Calculated properties

WC gives In2CaSb [P4/mmm] (with the lattice vectors of CaIn2Bi) a bulk modulus of 33 GPa.

DFT-PBEsol predicts that rock-salt BaS [Fm-3m] has a bulk modulus of 46 GPa. Experimentally, it has a bulk modulus of 55.1 GPa (high-pressure X-ray diffraction).